{"compound": "Sc2CuO4", "space_group": "I4/mmm", "method": "r2SCAN+rVV10", "atomic volume [Å³/atom]": 10.7}
{"compound": "In3Mg", "space_group": "I4/mmm", "method": "GGA-PBE", "atomic volume [Å³/atom]": 25.4}
{"compound": "CrNaGe2O6 pyroxene", "method": "r2SCAN+rVV10", "atomic volume [Å³/atom]": 11.2, "experiment": "volume 11.41 Å³/atom (295 K, diffraction)"}
{"compound": "VTiB3", "space_group": "Cmcm", "method": "r²SCAN", "atomic volume [Å³/atom]": 8.7}
{"compound": "Pt5Pd2Gd2", "space_group": "C2", "method": "r²SCAN", "atomic volume [Å³/atom]": 17.9}
{"compound": "BrClO4", "space_group": "P21", "method": "r2SCAN+D4", "atomic volume [Å³/atom]": 18.4}
{"compound": "Sc4AsP2", "space_group": "C2/c", "method": "r²SCAN", "atomic volume [Å³/atom]": 21.2}
{"compound": "Mg2Mn3Pt5", "space_group": "P4/m", "method": "r²SCAN", "atomic volume [Å³/atom]": 15.0}